DFT results

Within GGA-PBEsol, Fe2RuTe6 in P-31m, No. 162 is found to have a magnetic moment per atom of 0.00 μB per atom.
Within r²SCAN, the (001) surface of Cs2ICl5 in P21/m is found to have a surface energy γ of 0.11 J m⁻².
When Lu2O3 (Ia-3) is measured, the formation enthalpy is -1877 kJ/mol (powder, 298.15 K, assessed combustion calorimetry). Lu2O3 in Pbcn, No. 60 was studied in r²SCAN, where its formation energy per atom equals -3.80 eV/atom.
Within r2SCAN+rVV10, VS in Cmcm, No. 63 is found to have an elastic shear modulus of 66 GPa and a Young's modulus of 163 GPa.
Within HSE, LaLuO3 in Pnma, No. 62 is found to have a formation energy per atom of -3.60 eV/atom.
ErNi6Si4 in P-6m2, No. 187 was studied in r²SCAN, where its plasma energy ħω_p (r2SCAN) equals 3.49 eV, its r2SCAN resistivity of a square wire of width 8 nm at room temperature equals 25.9 μΩ·cm, its phonon-limited resistivity at 77 K from the Ziman formula (r2SCAN) equals 3.01 μΩ·cm, its electron transport lifetime τ_tr at room temperature (Drude model, r2SCAN) equals 16.1 fs, its phonon-limited temperature coefficient of resistivity α (300 K) equals 0.389 % per K and its resistivity anisotropy ρ_max/ρ_min (r2SCAN) equals 1.78.
Ca3Lu2Ta2Mo3O20 in C2/c was studied in HSE, where its magnetic moment per atom equals 0.00 μB per atom.
Within r²SCAN, Li2MgTiO4 in Pmn21, No. 31 is found to have a magnetic moment per atom of 0.00 μB per atom.
NaSr2C6S2 in R3m was studied in r²SCAN, where its average volume per atom equals 16.6 A^3/atom.
Measurements on LiBC (P63/mmc) find a static permittivity of 15 (Lorentz-oscillator fit of infrared reflectivity). Within r²SCAN, LiBC in P63/mmc is found to have a static dielectric constant ε_0 of 15.2.
Within r2SCAN+rVV10, Rb2NaIn3Te6 in P-3m1, No. 164 is found to have a magnetic moment per atom of 0.00 μB per atom.
Within r²SCAN, YNi2Si2 in I4/mmm, No. 139 is found to have an elastic shear modulus of 79 GPa and a Young's modulus of 200 GPa.
A (105) slab of W2IrAl2 in I4/mmm, No. 139 was studied in r²SCAN, where its surface energy γ equals 2.25 J m⁻².
Within HSE, LiAlSiS4 in I-4, No. 82 is found to have a calculated minimum direct band gap of 4.37 eV.
A (101) slab of BiCuOSe in P4/nmm, No. 129 was studied in r²SCAN, where its surface energy γ equals 0.48 J m⁻².
NbNOF6 in P-1 was studied in r2SCAN+rVV10, where its average volume per atom equals 13.2 A^3/atom.